DFT results

PdAl2 (No. 189) by HSE => electronic DOS in a window of about ±0.2 eV centered on the Fermi energy 0.264 states/eV per atom
Ta2AgF12 (No. 2) by r2SCAN+D3(BJ) => E_f -3.02 eV atom⁻¹
3R-MoS2 (R3m), +2% uniaxial strain along [1-100] by rVV10 => volume per atom 18.6 Å^3/atom [lab value: unstrained MoS2 (R3m): volume 17.73 Å³/atom (diffraction)]
CoB (No. 62), biaxially strained by +1.6% in the (001) plane, cell otherwise fixed by MACE-MPA-0 (machine-learned potential) => lowest Γ-point phonon frequency excluding acoustic modes (imaginary reported as negative) 156.7 1/cm